First-principles data

LiCrTe2 (space group P-3m1)
functional: WC
elastic constant C44: 28.69 GPa
largest spin moment on one atom: 2.817 μB
Poisson's ratio (Hill average): 0.245
longitudinal speed of sound in a polycrystal: 3.695 km/s
transverse speed of sound in a polycrystal: 2.148 km/s
elastic Debye temperature: 252.0 K
expt.: ordered moment 2.36 μB (for Cr, 4 K, neutron powder diffraction)

TlSnSbBr6 (space group P312)
functional: PET-OMAD-S (machine-learned potential)
elastic constant C44: 6.48 GPa
Poisson's ratio (Hill average): 0.377
longitudinal speed of sound in a polycrystal: 2.064 km/s
transverse speed of sound in a polycrystal: 0.916 km/s
elastic Debye temperature: 92.60 K

Sr3ScPt4 (space group P4/mmm)
functional: DFT-PBEsol
elastic constant C44: 30.74 GPa
Poisson's ratio (Hill average): 0.319
longitudinal speed of sound in a polycrystal: 3.369 km/s
transverse speed of sound in a polycrystal: 1.737 km/s
elastic Debye temperature: 207.1 K

MgZn₃Se₄ (space group P-4m2)
functional: PET-OMat-S (machine-learned potential)
elastic constant C44: 31.52 GPa
Poisson's ratio (Hill average): 0.303
longitudinal speed of sound in a polycrystal: 4.308 km/s
transverse speed of sound in a polycrystal: 2.291 km/s
elastic Debye temperature: 262.7 K